GdFe2B2 (I4/mmm): calculated and measured properties

Lattice constant a. In the lab it is 3.558 Å. Calculations give 3.579 Å with PBEsol.

Lattice constant c. In the lab it is 9.507 Å. Calculations give 9.411 Å with PBEsol.